Computed values

When Al2Ta3C5 (C2/m) is calculated with PET-MAD-S 1.6 (machine-learned potential) (remark: without LO-TO splitting), the highest optical phonon frequency at Γ is 771 cm-1.
We ran SevenNet-0+D3(BJ) (machine-learned potential) on Sr2CdTeO6 (C2/m) (remark: without LO-TO splitting) and found that its highest optical phonon frequency at Γ is 698 cm-1.
When Li2HgSn (F-43m) is calculated with PET-MAD-S 1.6 (machine-learned potential) (remark: without LO-TO splitting), the highest optical phonon frequency at Γ is 278 cm-1.
We ran SevenNet-0 (machine-learned potential) on zinc-blende Si0.5Ge0.5 ((001) biaxial strain, ε = +1.5%) (remark: without LO-TO splitting) and found that its highest optical phonon frequency at Γ is 330 cm-1. In experiments on Si0.5Ge0.5 (diamond-type random alloy, Fd-3m), the highest zone-centre phonon is 490 cm⁻¹ (film, 300 K, Raman scattering).
We ran MACE-MPA-0 (machine-learned potential) on Pb2InTaO6 (P4/mmm) (remark: without LO-TO splitting) and found that its highest optical phonon frequency at Γ is 738 cm-1.
When MoOs2Al (Fm-3m) is calculated with r²SCAN+rVV10 (remark: without LO-TO splitting), the highest optical phonon frequency at Γ is 325 cm-1.
When ZnSnO2 (P4mm) (at p = 2 GPa) is calculated with PET-OMat-S+D3(BJ) (machine-learned potential) (remark: without LO-TO splitting), the highest optical phonon frequency at Γ is 527 cm-1.
We ran PET-MAD-S 1.6 (machine-learned potential) on BaClI (F-43m) (remark: without LO-TO splitting) and found that its highest optical phonon frequency at Γ is 109 cm-1.
When Pb3C2Ge (P3m1) is calculated with MACE-MPA-0 (machine-learned potential) (remark: without LO-TO splitting), the highest optical phonon frequency at Γ is 418 cm-1.
When NiCu2Hg (P4/mmm) is calculated with LDA (remark: without LO-TO splitting), the highest optical phonon frequency at Γ is 233 cm-1.
We ran RPBE+D3 on rock-salt RbF (Fm-3m) ((110) biaxial strain, ε = -2%) (remark: without LO-TO splitting) and found that its highest optical phonon frequency at Γ is 157 cm-1. Experimentally, unstrained RbF (Fm-3m) has a highest zone-centre phonon of 156 cm⁻¹ (far-infrared reflection).
We ran SevenNet-l3i5 (machine-learned potential) on ordered InP0.25Sb0.75 (P-4m2) (remark: without LO-TO splitting) and found that its highest optical phonon frequency at Γ is 295 cm-1.